Calculated properties

NiAs-type PtSn in P63/mmc, -0.8% biaxial strain in the (11-20) plane by DFT-r2SCAN → lowest optical-branch frequency at the BZ center (negative for an imaginary mode) 73.43 cm^-1
hexagonal TaRu2 in P-6m2 by PET-OMAD-S (machine-learned potential) → lowest optical-branch frequency at the BZ center (negative for an imaginary mode) 30.90 cm^-1
orthorhombic Sr2CuS3 in Immm, cell parameters taken from Ba2CuS3 by DFT-HSE06 → lowest optical-branch frequency at the BZ center (negative for an imaginary mode) 64.66 cm^-1
cubic boron arsenide in F-43m, [001] axis strained uniaxially by -2% by DFT-r2SCAN → lowest optical-branch frequency at the BZ center (negative for an imaginary mode) 706.9 cm^-1, κ_l,avg (300 K) 1410 W/mK, phonon thermal conductivity κ_ph in the plane normal to c at room temperature 1428 W/mK, c-axis lattice thermal conductivity at room temperature 1375 W/mK, direction-averaged lattice contribution to the thermal conductivity at room temperature with every element isotopically pure 1654 W/mK [observed: unstrained BAs (F-43m): thermal conductivity 1160 W/(m K) (295 K, time-domain thermoreflectance); unstrained BAs (zincblende, F-43m): thermal conductivity 11.4 W/(cm K)]
CuAlCOCl4 in P-1 by r²SCAN+D3(BJ) → lowest optical-branch frequency at the BZ center (negative for an imaginary mode) 32.18 cm^-1
orthorhombic Ti2TaAl5 in Pmm2 by DFT-HSE06 → lowest optical-branch frequency at the BZ center (negative for an imaginary mode) 149.6 cm^-1
trigonal VWP2 in P-3m1 by DFT-r2SCAN → lowest optical-branch frequency at the BZ center (negative for an imaginary mode) 200.2 cm^-1, phonon-limited basal-plane resistivity at room temperature 28.26 μΩ-cm, phonon-limited resistivity along the c axis at room temperature 13.86 μΩ-cm, EPC constant λ 0.303, electron mean free path at room temperature 6.718 nm
rhombohedral Cd3Zn4Se7 in R3m, (0001) in-plane biaxial strain of -2% by DFT-r2SCAN → lowest optical-branch frequency at the BZ center (negative for an imaginary mode) 20.22 cm^-1